Calculated properties

With M06-2X, we obtain for AlB4N5 in I-4m2 (biaxially strained by -1.5% in the (001) plane) a theoretical smallest direct gap of 8.272 eV.
Calculations on cobalt pyroarsenate in C2/m (under 15 GPa) with PBEsol0 (remark: doubtful: the run may have ended in a false, metastable or unconverged electronic or spin state) yield a lowest optical phonon at the zone centre (negative if imaginary) of -418.9 cm⁻¹.
With PET-OMAD-S+D3(BJ) (machine-learned potential), we obtain for K4HCl2Br in P2/m a shear modulus (Hill average) of 9.67 GPa, a Young's modulus (Hill average) of 24.46 GPa, a Poisson's ratio (Hill average) of 0.265, a longitudinal speed of sound in a polycrystal of 3.676 km/s, a transverse speed of sound in a polycrystal of 2.078 km/s and an elastic Debye temperature of 225.0 K.
With GGA-PBEsol, we obtain for HfCdAu2Se2Te2 in Fmm2 an energy of formation of -0.30 eV/atom.
With MACE-MPA-0 (machine-learned potential), we obtain for TiVSi in P4/nmm (+2% uniaxial strain along [100]) an energy relative to the unstrained cell of 0.196 meV/atom and a uniaxial stress, positive in tension of 0.358 GPa.
Measurements on unstrained Nb3Ge (β-W type, Pm-3n) find a density of 8.47 g/cm³ (X-ray density). With r²SCAN, we obtain for A15 niobium-germanium (+1.5% uniaxial strain parallel to [001]) a density of 8.533 g/cm³, a mean distance to the nearest neighbour of 2.615 Å, a shortest distance from Nb to its first shell of neighbours of 2.487 Å, a longest distance from Nb to its first shell of neighbours of 3.206 Å and a mean transverse strain of -0.609 %.
In experiments on SrLiSb (Pnma), the volume is 27.29 Å³/atom (diffraction). Calculations on SrLiSb in P4/nmm with HSE yield a volume of 27.7 Å³/atom.
With GGA-PBEsol, we obtain for TaCo2Ni in P4/mmm (remark: without LO-TO splitting) a top optical phonon of 271 cm-1.
With r²SCAN, we obtain for NbTa2Ru3 in Cmmm a density of 13.20 g/cm³, a mean distance to the nearest neighbour of 2.679 Å, a lattice constant a of 3.133 Å, a lattice constant b of 13.75 Å, a lattice constant c of 4.426 Å and a mean distance from Ta to its 8 nearest neighbours of 2.745 Å.
As measured, Cu3V2O8 (P-1) has a band gap of 2.18 eV (powder, diffuse reflectance). With GGA-PBEsol, we obtain for copper(II) orthovanadate in P-1 (remark: doubtful: it relaxed to a cell whose proportions differ from the given one's by over 8%) a theoretical band gap of 0.00 eV.
Calculations on lithium thiophosphate in P-43m with r²SCAN (remark: without LO-TO splitting) yield a top optical phonon of 531 cm-1.
With GGA-PBEsol, we obtain for CoZnTi4N2 in Amm2 (biaxially strained by +2.4% in the (010) plane) (remark: without LO-TO splitting) a top optical phonon of 632 cm-1.
Calculations on Ti2N2O in I4/mmm with r²SCAN (remark: without LO-TO splitting) yield a top optical phonon of 783 cm-1.
With r²SCAN, we obtain for GaBiF6 in R-3 (biaxially strained by +1% in the (11-20) plane) a lowest optical phonon at the zone centre (negative if imaginary) of 109.9 cm⁻¹.
Calculations on Y3FeSb in Pm-3m with GGA-PBEsol (remark: doubtful) yield a mean distance to the nearest neighbour of 2.714 Å.
With TASK, we obtain for BaLuO6I in P312 (+1% biaxial strain in the (0001) plane) a theoretical smallest direct gap of 3.918 eV.
With HSEsol, we obtain for B2 ZrCo in Pm-3m (remark: not the ground state) a net moment of 0.51 μB/atom.
Calculations on GaAlSrSe4 in Ama2 (using the BaAlGaSe4 cell parameters) with HSE yield a theoretical band gap of 3.44 eV.
With LDA, we obtain for AlGaNP in Pmc21 (remark: doubtful: it includes the strain energy of another functional's geometry) an energy of formation of -0.69 eV/atom.
With PET-OMat-S (machine-learned potential), we obtain for In2Ni2Te in P-6m2 a shear modulus (Hill average) of 18.26 GPa, a Young's modulus (Hill average) of 50.75 GPa, an elastic constant C11 of 124.1 GPa, an elastic constant C12 of 63.50 GPa, an elastic constant C13 of 54.12 GPa and an elastic constant C33 of 104.8 GPa.
Calculations on InZr2N MAX phase (biaxially strained by -0.75% in the (0001) plane) with WC yield a density of states within about 0.2 eV of the Fermi level of 0.397 states/eV per atom.
With AM05, we obtain for Mg3HgO4 in P-4m2 a hole mass (harmonic mean over directions) of 1.161 m_e.
With r2SCAN+D3(BJ)-ATM, we obtain for Zn4W2Ti3Sc3 in I4/mmm a density of states within about 0.4 eV of the Fermi level of 0.882 states/eV per atom, a spin polarisation near the Fermi level of 3.14 % and a largest spin moment on one atom of 1.159 μB.
With r²SCAN, we obtain for SrCaNCl in R-3m (remark: doubtful) a hole mass (harmonic mean over directions) of 2.724 m_e.
With BLYP, we obtain for IrCu in P4mm a theoretical band gap of 0.00 eV.
Calculations on ZrLi2AgNaO4 in Cm with RPA@r2SCAN (remark: doubtful: the cell and its end members may not have kept one structure) yield an energy of mixing from Na2Li2ZrO4 and Ag2Li2ZrO4 in the C2/m structure of 0.198 meV/atom.
Calculations on Al2Cd4AsPN8 in Pm with GGA-PBEsol yield a volume of 12.4 Å³/atom.
With GGA-PBEsol, we obtain for TaCrIr10 in C2/m a bulk modulus of 359 GPa.
With SevenNet-l3i5 (machine-learned potential), we obtain for Al4InP5 in I-4 an elastic constant C44 of 52.02 GPa, a Poisson's ratio (Hill average) of 0.281, a Vickers hardness (empirical estimate) of 5.826 GPa, a longitudinal speed of sound in a polycrystal of 6.646 km/s, a transverse speed of sound in a polycrystal of 3.665 km/s and an elastic Debye temperature of 435.1 K.
With HSE, we obtain for Nb3CrC4 in Pm-3m (+2% biaxial strain in the (001) plane, other dimensions held) a density of states within about 0.2 eV of the Fermi level of 0.261 states/eV per atom, a spin polarisation near the Fermi level of -16.27 %, a largest spin moment on one atom of 2.577 μB, an energy relative to the unstrained cell of 19.15 meV/atom and a mean in-plane stress, positive in tension of 13.65 GPa.
Calculations on Cs2SbOF5 in I4mm with HSE yield a theoretical band gap of 5.02 eV.
With LDA, we obtain for BaRhAsO6 in P312 (remark: doubtful: the cell isn't fully relaxed) a largest spin moment on one atom of 0.964 μB.